Relaxed structures from a DFT study of Cr on B's site in BP (F-43m)

They can include metastable forms, forms that only their symmetry keeps from distorting, and reference structures, such as a clean host or a free molecule. Many lattices were held, and may come from another functional.

A supercell with the defect (31 B, 1 Cr and 32 P atoms, charge -1), relaxed in r2SCAN:
64
Lattice="0 9.0641 0 -9.0641 0 0 0 0 9.0641" pbc="T T T"
B -4.532 0 0
Cr 0 0 0
B -6.765 2.299 0.004
B -4.532 4.532 0
B 0 4.532 0
B -2.298 6.765 0.004
P -3.398 1.131 1.131
P -5.649 3.415 1.129
P -1.131 3.398 1.131
P -3.415 5.649 1.129
P -7.933 5.666 1.131
P -5.666 7.933 1.131
P -7.834 1.23 1.23
P -1.229 7.834 1.23
B -6.765 0.004 2.299
B -9.06 2.299 2.299
B -4.531 2.264 2.264
B -6.8 4.533 2.264
B -2.264 4.531 2.264
B -4.533 6.8 2.264
B -0.004 6.765 2.299
B -2.299 9.06 2.299
P -5.649 1.129 3.415
P -1.131 1.131 3.398
P -7.935 3.415 3.415
P -3.397 3.397 3.397
P -1.128 5.649 3.415
P -5.667 5.667 3.397
P -7.933 7.933 3.398
P -3.415 7.935 3.415
B -4.532 0 4.532
B 0 0 4.532
B -6.8 2.264 4.533
B -2.264 2.264 4.531
B -4.532 4.532 4.532
B 0 4.532 4.532
B -6.8 6.8 4.531
B -2.264 6.8 4.533
P -3.415 1.129 5.649
P -1.129 3.415 5.649
P -7.935 5.649 5.649
P -5.649 7.935 5.649
P -7.933 1.131 5.666
P -5.667 3.397 5.667
P -3.397 5.667 5.667
P -1.131 7.933 5.666
B -2.298 0.004 6.765
B -4.533 2.264 6.8
B -0.004 2.299 6.765
B -6.8 4.531 6.8
B -2.264 4.533 6.8
B -9.06 6.765 6.765
B -4.531 6.8 6.8
B -6.765 9.06 6.765
P -1.229 1.23 7.834
P -7.834 7.834 7.834
P -5.666 1.131 7.933
P -7.933 3.398 7.933
P -3.415 3.415 7.935
P -5.649 5.649 7.935
P -1.131 5.666 7.933
P -3.398 7.933 7.933
B -2.299 2.299 9.06
B -6.765 6.765 9.06

A supercell with the defect (107 B, 1 Cr and 108 P atoms, charge -1), relaxed in r2SCAN:
216
Lattice="0 13.5962 0 -13.5962 0 0 0 0 13.5962" pbc="T T T"
B -9.064 0 0
B -4.531 0 0
B -11.291 2.305 0.003
B -6.798 2.267 0
B -9.048 4.548 0.002
B 0 4.532 0
B -11.329 6.798 0
B -6.798 6.798 0
B -2.267 6.798 0
B -4.548 9.048 0.003
B 0 9.065 0
B -6.798 11.33 0
B -2.305 11.291 0.004
Cr -0.003 13.593 0.003
P -7.932 1.133 1.133
P -3.399 1.131 1.132
P -10.173 3.423 1.131
P -5.667 3.401 1.133
P -1.131 3.399 1.131
P -12.463 5.665 1.133
P -7.924 5.672 1.133
P -3.402 5.666 1.133
P -10.195 7.93 1.133
P -5.672 7.924 1.133
P -1.133 7.931 1.133
P -12.465 10.197 1.132
P -7.93 10.195 1.133
P -3.424 10.172 1.132
P -10.197 12.465 1.131
P -5.665 12.463 1.133
P -12.363 1.234 1.23
P -1.238 12.358 1.238
B -11.293 0.004 2.302
B -6.798 0 2.267
B -13.593 2.304 2.302
B -9.059 2.269 2.268
B -4.532 2.264 2.264
B -11.327 4.537 2.268
B -6.797 4.534 2.266
B -2.263 4.533 2.263
B -9.062 6.799 2.266
B -4.534 6.797 2.266
B 0 6.798 2.267
B -11.332 9.064 2.264
B -6.799 9.063 2.266
B -2.269 9.059 2.269
B -9.063 11.333 2.263
B -4.537 11.327 2.269
B -0.004 11.291 2.305
B -2.305 13.592 2.305
P -10.174 1.131 3.423
P -5.667 1.133 3.402
P -1.132 1.131 3.399
P -12.465 3.423 3.423
P -7.929 3.4 3.401
P -3.397 3.397 3.397
P -10.196 5.667 3.401
P -5.664 5.664 3.4
P -1.133 5.666 3.402
P -12.463 7.929 3.402
P -7.932 7.932 3.4
P -3.401 7.928 3.401
P -10.2 10.199 3.397
P -5.668 10.195 3.401
P -1.132 10.172 3.424
P -12.465 12.464 3.399
P -7.93 12.463 3.402
P -3.424 12.465 3.424
B -9.048 0.003 4.547
B 0 0 4.531
B -11.327 2.269 4.537
B -6.797 2.267 4.533
B -2.264 2.264 4.532
B -13.593 4.548 4.547
B -9.064 4.533 4.532
B -4.53 4.531 4.53
B -11.329 6.799 4.533
B -6.798 6.798 4.532
B -2.266 6.797 4.534
B -0.003 9.048 4.548
B -9.065 9.066 4.53
B -4.532 9.064 4.532
B -11.332 11.333 4.532
B -6.799 11.33 4.534
B -2.269 11.327 4.537
B -4.548 13.594 4.548
P -12.463 1.133 5.665
P -7.924 1.133 5.672
P -3.402 1.133 5.667
P -10.196 3.4 5.667
P -5.664 3.399 5.664
P -1.133 3.401 5.667
P -12.463 5.672 5.672
P -7.931 5.665 5.665
P -3.4 5.664 5.664
P -10.197 7.932 5.664
P -5.666 7.931 5.666
P -1.133 7.924 5.672
P -12.463 10.194 5.667
P -7.932 10.197 5.664
P -3.401 10.195 5.668
P -10.195 12.463 5.667
P -5.672 12.463 5.672
P -1.133 12.463 5.665
B -11.329 0 6.798
B -6.798 0 6.798
B -2.267 0 6.798
B -9.062 2.267 6.798
B -4.533 2.267 6.797
B 0 2.267 6.798
B -11.329 4.534 6.798
B -6.798 4.532 6.798
B -2.266 4.534 6.797
B -9.064 6.798 6.798
B -4.532 6.798 6.798
B 0 6.798 6.798
B -11.329 9.063 6.797
B -6.798 9.064 6.798
B -2.266 9.063 6.799
B -9.062 11.33 6.797
B -4.534 11.33 6.799
B 0 11.33 6.798
P -10.195 1.133 7.93
P -5.672 1.133 7.924
P -1.133 1.133 7.932
P -12.463 3.401 7.93
P -7.932 3.399 7.932
P -3.401 3.4 7.929
P -10.197 5.664 7.932
P -5.665 5.665 7.931
P -1.133 5.672 7.924
P -12.463 7.924 7.924
P -7.931 7.931 7.931
P -3.4 7.932 7.932
P -10.196 10.195 7.929
P -5.664 10.197 7.932
P -1.133 10.195 7.93
P -12.463 12.463 7.932
P -7.924 12.463 7.924
P -3.402 12.463 7.93
B -4.547 0.003 9.048
B -0.002 4.548 9.048
B -13.593 9.049 9.048
B -9.048 13.594 9.048
B 0 0 9.064
B -11.332 2.264 9.063
B -6.798 2.267 9.062
B -2.268 2.269 9.059
B -9.065 4.531 9.065
B -4.532 4.533 9.064
B -11.329 6.798 9.062
B -6.798 6.798 9.064
B -2.266 6.799 9.062
B -9.064 9.064 9.064
B -4.53 9.066 9.065
B -11.327 11.328 9.059
B -6.797 11.33 9.062
B -2.263 11.333 9.063
P -12.465 1.131 10.197
P -7.93 1.133 10.195
P -3.423 1.131 10.174
P -10.199 3.397 10.199
P -5.667 3.4 10.196
P -1.131 3.423 10.173
P -12.463 5.667 10.195
P -7.932 5.664 10.197
P -3.401 5.667 10.196
P -10.196 7.929 10.196
P -5.664 7.932 10.197
P -1.133 7.93 10.195
P -12.465 10.173 10.174
P -7.929 10.195 10.196
P -3.397 10.199 10.2
P -10.173 12.465 10.173
P -5.667 12.463 10.195
P -1.131 12.465 10.197
B -6.798 0 11.329
B -2.302 0.004 11.293
B -9.063 2.264 11.332
B -4.537 2.269 11.327
B -0.003 2.305 11.291
B -11.332 4.533 11.332
B -6.798 4.534 11.329
B -2.268 4.537 11.327
B -9.062 6.798 11.329
B -4.533 6.799 11.329
B 0 6.798 11.329
B -11.327 9.059 11.327
B -6.797 9.063 11.329
B -2.264 9.064 11.332
B -13.593 11.294 11.293
B -9.059 11.328 11.327
B -4.532 11.333 11.332
B -11.291 13.593 11.291
P -1.23 1.234 12.363
P -12.363 12.367 12.363
P -10.197 1.131 12.465
P -5.665 1.133 12.463
P -12.465 3.399 12.465
P -7.93 3.401 12.463
P -3.423 3.423 12.465
P -10.195 5.667 12.463
P -5.672 5.672 12.463
P -1.133 5.665 12.463
P -12.463 7.931 12.463
P -7.924 7.924 12.463
P -3.402 7.929 12.463
P -10.174 10.173 12.465
P -5.667 10.194 12.463
P -1.132 10.197 12.465
P -7.932 12.463 12.463
P -3.399 12.464 12.465
B -2.302 2.304 13.593
B -4.547 4.548 13.593
B -9.048 9.049 13.593
B -11.293 11.294 13.593

A supercell with the defect (31 B, 1 Cr and 32 P atoms, charge -1), relaxed in HSE06 with r2SCAN's correction to the forces for the k-mesh:
64
Lattice="0 9.0329 0 -9.0329 0 0 0 0 9.0329" pbc="T T T"
B -6.739 2.294 0.003
B -2.291 6.742 0.004
P -3.387 1.126 1.128
P -5.63 3.403 1.125
P -1.129 3.384 1.129
P -7.907 5.646 1.128
P -3.406 5.627 1.125
P -5.649 7.904 1.129
P -7.802 1.231 1.235
P -1.233 7.8 1.233
B -6.739 0.006 2.292
B -9.027 2.294 2.292
B -4.514 2.257 2.255
B -6.776 4.519 2.255
B -2.255 4.517 2.255
B -0.004 6.742 2.291
B -4.516 6.778 2.255
B -2.291 9.029 2.291
P -5.63 1.123 3.406
P -1.128 1.126 3.387
P -7.91 3.403 3.406
P -3.386 3.384 3.386
P -5.649 5.647 3.386
P -1.125 5.627 3.406
P -7.907 7.905 3.387
P -3.406 7.907 3.406
B -9.032 0.001 4.515
B -4.515 0.001 4.515
B -6.776 2.257 4.516
B -2.255 2.257 4.514
B -9.031 4.518 4.515
B -4.515 4.518 4.515
B -6.775 6.778 4.514
B -2.255 6.778 4.516
P -7.907 1.126 5.649
P -3.406 1.123 5.63
P -5.649 3.383 5.649
P -1.125 3.403 5.63
P -7.91 5.627 5.63
P -3.386 5.647 5.649
P -5.63 7.908 5.63
P -1.129 7.904 5.649
B -2.292 0.006 6.739
B -0.003 2.294 6.739
B -9.027 6.741 6.739
B -6.739 9.03 6.739
B -4.516 2.257 6.776
B -6.776 4.517 6.776
B -2.255 4.519 6.776
B -4.514 6.778 6.776
P -1.235 1.231 7.802
P -7.802 7.798 7.802
P -5.649 1.126 7.907
P -7.907 3.384 7.907
P -3.406 3.403 7.91
P -5.63 5.627 7.91
P -1.128 5.646 7.907
P -3.387 7.905 7.907
Cr -9.03 0.003 9.03
B -4.515 0.001 9.032
B -2.292 2.294 9.027
B -9.032 4.518 9.032
B -4.515 4.518 9.031
B -6.739 6.741 9.027

A supercell with the defect (31 B, 1 Cr and 32 P atoms, charge -1), relaxed in PBEsol with r2SCAN's correction to the forces for the k-mesh:
64
Lattice="0 9.0421 0 -9.0421 0 0 0 0 9.0421" pbc="T T T"
B -6.747 2.295 -0.001
B -2.292 6.751 -0.001
Cr -0.001 9.041 0.001
P -3.391 1.126 1.129
P -5.637 3.406 1.129
P -1.129 3.388 1.129
P -3.408 5.634 1.129
P -7.916 5.651 1.129
P -5.654 7.913 1.129
P -7.818 1.225 1.226
P -1.229 7.813 1.229
B -6.749 0.002 2.29
B -2.292 0.001 2.292
B -9.041 2.294 2.29
B -4.518 2.259 2.256
B -6.783 4.524 2.256
B -2.256 4.521 2.256
B -4.521 6.786 2.256
B 0.001 6.751 2.292
P -5.637 1.126 3.408
P -1.129 1.126 3.391
P -7.916 3.405 3.408
P -3.39 3.387 3.39
P -1.129 5.634 3.408
P -5.655 5.652 3.39
P -7.916 7.913 3.391
P -3.408 7.913 3.408
B -9.041 0.002 4.52
B -4.52 0.001 4.52
B -6.782 2.26 4.521
B -2.256 2.259 4.518
B -9.041 4.522 4.52
B -4.52 4.523 4.52
B -6.783 6.786 4.518
B -2.256 6.786 4.521
P -3.408 1.126 5.637
P -1.129 3.406 5.637
P -7.916 5.634 5.637
P -5.637 7.913 5.637
P -7.916 1.126 5.654
P -5.655 3.387 5.655
P -3.39 5.652 5.655
P -1.129 7.913 5.654
B -6.747 0.001 6.747
B -2.29 0.002 6.749
B 0.001 2.295 6.747
B -9.041 6.752 6.749
B -4.521 2.26 6.782
B -6.782 4.521 6.782
B -2.256 4.524 6.783
B -4.518 6.786 6.783
P -1.226 1.225 7.818
P -7.818 7.816 7.818
P -5.654 1.126 7.916
P -7.916 3.388 7.916
P -3.408 3.405 7.916
P -5.637 5.634 7.916
P -1.129 5.651 7.916
P -3.391 7.913 7.916
B -4.52 0.002 9.041
B -2.29 2.294 9.041
B -9.041 4.523 9.041
B -4.52 4.522 9.041
B -6.749 6.752 9.041
